Task: estimate the DFT-PBEsol result for SrMg2N2 (P-3m1) (-1% biaxial strain in the (0001) plane).
Answer: volume 14.0 Å³ per atom

Task: estimate the AM05 result for Sn3Ge3SeSTe4 (Cm, #8) (remark: doubtful: the cells may differ in a second way, such as a distortion that only some of them made, so their differences needn't come from the stated change).
Answer: energy of mixing from Sn3Ge3Se2Te4 and Sn3Ge3S2Te4 in the Cm structure 1.092 meV/atom

Q: What does MS1 give for Ba3In2O6 (I4/mmm)?
A: The volume is 17.6 Å³ per atom.
In the lab, it shows a volume of 17.29 Å³/atom (diffraction).

Task: estimate the r2SCAN+rVV10 result for Al4N3P (P3m1, #156) (at p = 9 GPa).
Answer: calculated band gap 0.00 eV

Task: estimate the DFT-HSE06 result for Mg2HfZr7Zn2 (I4mm, #107) (uniaxial strain ∥ [001]: +1%).
Answer: density of states within about 0.4 eV of the Fermi level 0.610 states/eV per atom, energy relative to the unstrained cell 0.355 meV/atom and uniaxial stress, positive in tension 0.436 GPa

Q: What does HSE06+D3 give for RhAlCl6 (C2) (remark: without LO-TO splitting)?
A: The top optical phonon is 391 cm⁻¹.

Q: What does optB88-vdW give for NbVFe (Imma)?
A: The density of states within about 0.2 eV of the Fermi level is 1.313 states/eV per atom.

Task: estimate the PET-OMat-S (machine-learned potential) result for NbTi5C6 (P-3m1, #164).
Answer: lowest optical phonon at the zone centre (negative if imaginary) 106.9 cm⁻¹

Task: estimate the DFT-r2SCAN result for CdZn3Se4 (Pm, #6).
Answer: static permittivity 9.5

Q: What does AM05 give for Ag2ZnGeSeTe3 (Cm, #8) (lattice fixed to that of Ag2CdGeSeTe3)?
A: The density of states within about 0.2 eV of the Fermi level is 0.123 states/eV per atom.

Task: estimate the DFT-PBEsol result for Nb3W2 (R-3m).
Answer: elastic constant C33 282.1 GPa, elastic constant C44 87.83 GPa, Poisson's ratio (Hill average) 0.367, longitudinal speed of sound in a polycrystal 5.008 km/s, transverse speed of sound in a polycrystal 2.293 km/s and elastic Debye temperature 301.2 K

Task: estimate the PET-OMAD-S (machine-learned potential) result for Ga2AlN3 (I-4m2) (-0.8% uniaxial strain along [110]).
Answer: volume 11.1 Å³ per atom

Q: What does DFT-PBEsol give for Li2Be2PSb (P4mm, #99) (remark: doubtful)?
A: The static permittivity is 17.0.

Task: estimate the DFT-PBEsol result for SrCaAl2Si2O8F2 (C2, #5).
Answer: lowest optical phonon at the zone centre (negative if imaginary) 66.83 cm⁻¹, mean electronic relative permittivity 2.975 and long-wavelength refractive index (mean over directions) 1.725

Q: What does DFT-PBEsol give for Ag2HgGeTe4 (I-4, #82)?
A: The bulk modulus is 47 GPa.

Task: estimate the DFT-r2SCAN result for lithium hydride (R3m, #160).
Answer: static permittivity 12.9
In the lab, LiH (Fm-3m) shows a static permittivity of 13.2 (298 K, 6Li isotope).

Q: What does PET-OMAD-S (machine-learned potential) give for Cd4SSe2Te (Amm2) (remark: without LO-TO splitting)?
A: The top optical phonon is 249 cm⁻¹.

Task: estimate the DFT-HSE06 result for Cd3SnSe4 (I-42m).
Answer: energy of formation -0.58 eV per atom

Q: What does DD-PBE0 give for Au2Al2SeS3 (Cm, #8)?
A: The calculated smallest direct gap is 3.331 eV.

Task: estimate the PET-OMat-S (machine-learned potential) result for In3Ga2Sb5 (R3m, #160) (remark: without LO-TO splitting).
Answer: top optical phonon 196 cm⁻¹

Q: What does DFT-HSE06 give for NaLi2TlI4 (Cmmm, #65) (remark: doubtful: it includes the strain energy of another functional's geometry)?
A: The energy of mixing from Na3TlI4 and Li3TlI4 in the Cmmm structure is 28.56 meV/atom.

Task: estimate the DFT-PBEsol result for half-Heusler TaPtGa.
Answer: energy of formation -0.58 eV per atom

Task: estimate the DFT-r2SCAN result for Ca2Au2AsP (P3m1, #156) ([0001], [11-20] shear strain component = +1.8%) (remark: doubtful; without LO-TO splitting).
Answer: top optical phonon 223 cm⁻¹

Q: What does DFT-r2SCAN give for BaRu2O6 (P-31m) (on the lattice of CaRu2O6)?
A: The calculated band gap is 0.00 eV.

Q: What does PET-OMAD-S (machine-learned potential) give for BeMgSe2 (I-42d, #122)?
A: The volume is 21.0 Å³ per atom.

Q: What does SevenNet-l3i5 (machine-learned potential) give for La4Sn3Ge (Cm, #8)?
A: The energy of formation is -0.81 eV per atom.

Q: What does PET-MAD-S 1.6 (machine-learned potential) give for Mg2Hg2ZnS5 (R3m, #160) (remark: without LO-TO splitting)?
A: The top optical phonon is 395 cm⁻¹.

Q: What does PET-OMat-S+D3(BJ) (machine-learned potential) give for CaMgAsI (R-3m, #166) (remark: without LO-TO splitting)?
A: The top optical phonon is 293 cm⁻¹.

Q: What does SevenNet-0+D3(BJ) (machine-learned potential) give for Al2Sn2Si2O11 (P-1, #2)?
A: The volume is 14.5 Å³ per atom.

Task: estimate the RPA@r2SCAN result for RbLi2P (R-3m) (remark: doubtful: it includes the strain energy of another functional's geometry).
Answer: energy of formation -0.65 eV per atom

Task: estimate the PBEsol+DMFT result for molybdenum digermanide (Fddd, #70).
Answer: largest lasting moment of a d shell in the paramagnet 0.090 μB, largest instantaneous moment of a d shell 1.736 μB and mass enhancement of the quasiparticles 1.067

Task: estimate the MS-B86bl result for LaCu2P2 (I4/mmm, #139).
Answer: volume 16.8 Å³ per atom